## Cs₃KRb₂Au₃Cl₃ in #8
PET-MAD-S 1.6 (machine-learned potential) results
Hill-averaged shear modulus GH: 6.84 GPa
VRH Young's modulus: 17.34 GPa
ω_max(Γ) of the simulation cell: 121.1 cm^-1
E_mix (ref. CsRbAuCl and CsKAuCl, both R3m): 1.148 meV/atom
Poisson's ratio from the Hill-averaged bulk and shear moduli: 0.268
polycrystalline P-wave velocity: 2.200 km/s

## ZrNbAs₂ in #186
SevenNet-l3i5 (machine-learned potential) results
second-order elastic constant C44: 98.83 GPa
Poisson's ratio from the Hill-averaged bulk and shear moduli: 0.352
polycrystalline P-wave velocity: 5.197 km/s
transverse acoustic velocity vT in polycrystalline form: 2.483 km/s
elastic Debye temperature θD: 309.9 K

## In₂B₃P₂Sb₃ in #44, at the lattice parameters of In₂B₃As₂Sb₃
GGA-PBEsol results
remark: without LO-TO splitting
highest-frequency Γ mode without LO–TO splitting: 542 cm^-1

## LaHf₂Cd₃In₆ in #12
GGA-PBEsol results
elastic Debye temperature θD: 248.9 K

## CsRbNaAlH₆ in #216, biaxial ε∥ = -0.5%, (001) plane
r²SCAN results
average volume per atom: 15.0 Å³ per atom

## baddeleyite-type titanium dioxide in #14, +3% (001) biaxial strain, out-of-plane dimension fixed
GGA-PBEsol results
elastic strain energy: 23.75 meV/atom
mean in-plane stress σ∥ (positive = tensile): 11.52 GPa

## Fe3Co4Ga in P4/mmm
r²SCAN results
total magnetic moment per atom: 1.87 μB/atom

## HfTi₂Ga in #47
rev-vdW-DF2 results
formation energy: -0.26 eV atom⁻¹

## AlBN₂ in #160, under 3 GPa
TM results
average volume per atom: 8.1 Å³ per atom

## AlB₂P₃ in #156, under 2.5 GPa
LDA results
density of states N(E) averaged over approximately EF ± 0.4 eV: 0.130 states/eV per atom

## Ba₂LaSbO₆ in #225
r²SCAN-L results
average volume per atom: 16.3 Å³ per atom

## cubic zirconium nitride, biaxial ε∥ = -0.8%, (111) plane
MACE-MPA-0 (machine-learned potential) results
average volume per atom: 12.1 Å³ per atom
lab value: unstrained ZrN (Fm-3m): volume 11.99 Å³/atom (diffraction)

## TaSn₃Se₈ in #10
rVV10 results
remark: without LO-TO splitting
highest-frequency Γ mode without LO–TO splitting: 230 cm^-1

## NbTiSi₂ in #38
GGA-PBEsol results
room-temperature resistivity: 24.7 μΩ·cm

## TaMn in #221
vdW-DF3-opt2 results
average volume per atom: 14.0 Å³ per atom

## Nb₂Pt in #140, biaxial ε∥ = +0.8%, (001) plane
LDA results
density of states N(E) averaged over approximately EF ± 0.2 eV: 0.980 states/eV per atom

## Heusler HfPd₂Sn, biaxial ε∥ = -0.8%, (001) plane
SevenNet-l3i5 (machine-learned potential) results
wavenumber of the lowest-lying optical phonon at the Brillouin zone centre (negative if imaginary): 58.12 cm^-1

## In2Al4P3As3 in P3m1
r²SCAN+D3(BJ) results
formation energy: -0.53 eV atom⁻¹

## Nb₆PdRh in #200
optPBE-vdW results
average volume per atom: 17.4 Å³ per atom

## TiMoSb in #107
GGA-PBEsol results
formation energy: -0.21 eV atom⁻¹

## Li2AlBS4 in I-4
optB86b-vdW results
average volume per atom: 17.3 Å³ per atom

## Ag₂H₆As₂IBr in #6
GGA-PBEsol results
elastic Debye temperature θD: 122.4 K

## CsRbAu₂O₄ in #38
GGA-PBEsol results
transverse acoustic velocity vT in polycrystalline form: 1.377 km/s
elastic Debye temperature θD: 161.5 K

## ThCr2Si2-type SrCo₂Si₂, biaxial ε∥ = +1%, (001) plane
GGA-PBEsol results
average volume per atom: 16.0 Å³ per atom